First-principles data

At the DFT-LDA level, BaSnTe in P6̄m2 (remark: doubtful: it relaxed to a cell whose proportions differ from the given one's by over 8%; without LO-TO splitting) shows a maximum zone-center phonon frequency (no LO-TO splitting) of 98 cm-1.
According to PET-OMAD-S (machine-learned potential), stannite Cu₂HgGeTe₄ (cell parameters taken from Cu₂HgSnTe₄) (remark: without LO-TO splitting) has a maximum zone-center phonon frequency (no LO-TO splitting) of 199 cm-1.
At the DFT (PBEsol) level, Cs₂PdF₃Cl in Amm2 (remark: without LO-TO splitting) shows a maximum zone-center phonon frequency (no LO-TO splitting) of 504 cm-1.
At the r2SCAN meta-GGA level, CuInSe₂ in P3m1 (remark: without LO-TO splitting) shows a maximum zone-center phonon frequency (no LO-TO splitting) of 231 cm-1. As measured, CuInSe2 (I-42d) has a highest zone-centre phonon of 212 cm⁻¹ (unpolarised far-infrared reflectivity).
At the r2SCAN meta-GGA level, Sc₄Au₃In in R3̄m (external pressure of 3 GPa) (remark: without LO-TO splitting) shows a maximum zone-center phonon frequency (no LO-TO splitting) of 230 cm-1.
According to SevenNet-0 (machine-learned potential), Pb₃CdS₂Se₂ in R3m (remark: without LO-TO splitting) has a maximum zone-center phonon frequency (no LO-TO splitting) of 229 cm-1.
At the SevenNet-0 (machine-learned potential) level, Fe6ZnGe in P4/mmm (+0.8% biaxial strain in the (001) plane) (remark: without LO-TO splitting) shows a maximum zone-center phonon frequency (no LO-TO splitting) of 226 cm-1.
At the HSE06 hybrid DFT level, HgZn₃S₃Se in R3m (remark: without LO-TO splitting) shows a maximum zone-center phonon frequency (no LO-TO splitting) of 333 cm-1.
According to MACE-MPA-0 (machine-learned potential), ScZrCu₄Ga₂ in P6̄m2 (remark: without LO-TO splitting) has a maximum zone-center phonon frequency (no LO-TO splitting) of 217 cm-1.
At the DFT-LDA level, CsNO₃ in R32 (remark: without LO-TO splitting) shows a maximum zone-center phonon frequency (no LO-TO splitting) of 1396 cm-1.
According to rVV10, Al₂Se₂S in Cm (remark: without LO-TO splitting) has a maximum zone-center phonon frequency (no LO-TO splitting) of 431 cm-1.
At the r2SCAN meta-GGA level, In₃AlAs₂P₂ in P3m1 (remark: without LO-TO splitting) shows a maximum zone-center phonon frequency (no LO-TO splitting) of 364 cm-1.
At the DFT-LDA level, chalcopyrite ZnGeAs₂ (external pressure of 2 GPa) (remark: without LO-TO splitting) shows a maximum zone-center phonon frequency (no LO-TO splitting) of 282 cm-1. As measured, ZnGeAs2 (I-42d) at ambient pressure has a highest zone-centre phonon of 276 cm⁻¹ (room-temperature micro-Raman).
According to DFT (PBEsol), SnPb₄Ge₅ in R3m (remark: without LO-TO splitting) has a maximum zone-center phonon frequency (no LO-TO splitting) of 210 cm-1.
At the DFT (PBEsol) level, Cu3Au-type MnPt₃ (under biaxial strain of +2% in the (111) plane, other dimensions fixed) (remark: without LO-TO splitting) shows a maximum zone-center phonon frequency (no LO-TO splitting) of 195 cm-1.
According to HSEsol+SOC, PdIn in P63/mmc (remark: without LO-TO splitting) has a maximum zone-center phonon frequency (no LO-TO splitting) of 195 cm-1.
According to r2SCAN meta-GGA, BaC₂N₂Se₂ in C2/c (remark: without LO-TO splitting) has a maximum zone-center phonon frequency (no LO-TO splitting) of 2089 cm-1.
At the HSE06 hybrid DFT level, BaIr₃B₂ in P6/mmm (remark: without LO-TO splitting) shows a maximum zone-center phonon frequency (no LO-TO splitting) of 647 cm-1.
At the r²SCAN+D4 level, Ra₃CaO₄ in Cmmm (remark: without LO-TO splitting) shows a maximum zone-center phonon frequency (no LO-TO splitting) of 431 cm-1.
According to rVV10, CaBi₂S₄ in R3̄m (remark: without LO-TO splitting) has a maximum zone-center phonon frequency (no LO-TO splitting) of 264 cm-1.
According to DFT (PBEsol), HfZr₂SiC₄ in P3m1 ((112̄0) biaxial strain, ε = -0.75%) (remark: without LO-TO splitting) has a maximum zone-center phonon frequency (no LO-TO splitting) of 758 cm-1.
According to r²SCAN+D3(BJ), Ba₂H₃Br in P3̄m1 (remark: without LO-TO splitting) has a maximum zone-center phonon frequency (no LO-TO splitting) of 916 cm-1.
At the PBEsol+SOC level, Ag₃Cd in Pm3̄m (remark: without LO-TO splitting) shows a maximum zone-center phonon frequency (no LO-TO splitting) of 163 cm-1.
At the PET-OMAD-S (machine-learned potential) level, delafossite LaCuO2 in R-3m (+2.4% biaxial strain in the (0001) plane) (remark: without LO-TO splitting) shows a maximum zone-center phonon frequency (no LO-TO splitting) of 627 cm-1. As measured, unstrained LaCuO2 (3-layer polytype, R-3m) has a highest zone-centre phonon of 652 cm⁻¹ (powder, Raman).